According to r2SCAN meta-GGA, alpha-quartz GeO<sub>2</sub> (P3<sub>1</sub>21) (remark: doubtful: it includes the strain energy of another functional's geometry) has an enthalpy of formation of -1.74 eV/atom. When GeO2 (P3121) is measured, the formation enthalpy is -550 kJ/mol (298 K, thermochemical tables).